Simulation summary

r2SCAN with HSE06 band edges predicts that interstitial H in SrZnF4 (space group I41/a) (in the growth that favours it most) has a defect formation energy of the +1 charge state for E_F at the valence band edge of -3.39 eV and a defect formation energy of the -1 charge state for E_F at the valence band edge of 7.20 eV.

HSE06 gives the V_Al–V_As complex in cubic AlAs (remark: shallow levels aren't counted) a most positive stable charge state of 2 e and a lowest stable q of -2 e.

r2SCAN with HSE06 band edges predicts that the point defect Oᵢ in CuLiO (space group I4/mmm, no. 139) (in the growth that favours it most) (remark: further charges may be stable) has a formation energy ΔE_f with the Fermi level at the center of the bandgap of 1.09 eV.

HSE06 predicts that the (010) surface of Cu2SiTe3 (space group Cc) (ending in CuSiTe2 over Cu2Te2, from the bulk band edges) has an EA of 4.0 eV.

r2SCAN with HSE06 band edges gives the point defect V_O in TiCaTeO₆ (space group P312, no. 149) (in the growth that favours it most) (remark: further charges may be stable) a formation energy ΔE_f with the Fermi level at the center of the bandgap of 1.67 eV.

r2SCAN+U gives the (201) surface plane of Ni₂FeO₅B (space group Pbam, no. 55) (top layer half a plane of Ni, then 5 O, from the bulk band edges) an ionization energy of 5.9 eV.

r2SCAN gives the (103) surface plane of ThCr2Si2-type Ir₂CeSi₂ (top layer Ir, then Si, pattern: 1 of 2 that end so) an electron work function of 3.8 eV.

In the lab, IrCaO3 (Cmcm) shows a saturation moment per atom of 0.008 μB (polycrystal, 5 K, SQUID magnetometry). r2SCAN predicts that IrCaO₃ (space group Pnma, no. 62) has a saturation magnetisation μ_0M_s of 0.20 T and a spin polarization at E_F of -82 %.

r2SCAN+rVV10 with HSE06 band edges gives the point defect Br_Se in SiSe₂ (space group I4̄2d, no. 122) a no-phonon line energy for hole trapping by the defect in charge state 0 of 1.95 eV, an E_rel (h⁺ capture at q = 0) of 0.90 eV, a mean energy of the phonons coupled to hole capture by a centre of charge 0 of 20 meV, a lower bound to the Huang-Rhys S factor for hole capture at a centre in charge state 0 of 45.8, a classical activation barrier to radiationless hole capture at a centre of charge 0 of 0.31 eV and an E_em (radiative h⁺ capture, initial charge 0) of 1.05 eV.

r2SCAN+rVV10 with HSE06 band edges gives the point defect Zr_Sc in VScTe₂O₈ (space group P2₁/c, no. 14) (remark: further charges may be stable) a luminescence band width at 300 K for capture of a hole by the defect with charge 0 of 0.67 eV.

r2SCAN with HSE06 band edges gives the point defect Si_As in PtAs₂ (space group Pa3̄, no. 205) a (0/-1) level relative to the valence band maximum of 0.00 eV and a (0/-1) level's depth below the conduction band minimum of 0.60 eV.

r2SCAN with HSE06 band edges predicts that the point defect Li_Sr in Nb₂Sr₄O₉ (space group P6₃/m, no. 176) (site 4f at 1/3 2/3 0.14) (remark: further charges may be stable) has a 300 K emission peak width (FWHM) for capture of a CBM electron by the 0 charge state of 0.78 eV.

r2SCAN+rVV10 with HSE06 band edges gives Se vacancy in MgZnSe2 (space group P-4m2) (in the growth that favours it most) a formation energy ΔE_f with the Fermi level at the center of the bandgap of 2.32 eV.

HSE06 predicts that the Al_Ge–F_O complex in hexagonal GeO₂ (remark: Al_Ge–F_O(-2) is lower with its parts further apart) has a binding energy for Fermi level at the conduction band minimum (positive = bound) of -0.89 eV.

r2SCAN gives Sn migration by the vacancy mechanism in CaF2 (space group Fm-3m) (fluorite-type, on Ca's site, paired with a vacancy of Ca, charge 0) a migration barrier for 3D diffusion of 1.77 eV and a highest transition state energy for dopant hopping of 1.38 eV.

r2SCAN with HSE06 band edges gives the point defect V_Sn in SnTiO₄ (space group Cm, no. 8) (site 2a at 0.68 0 0.65) a (+1/0) level relative to the valence band maximum of 1.17 eV, a (+1/0) level's depth below the conduction band minimum of 2.50 eV, a (0/-1) level relative to the valence band maximum of 1.29 eV and a (0/-1) level's depth below the conduction band minimum of 2.38 eV.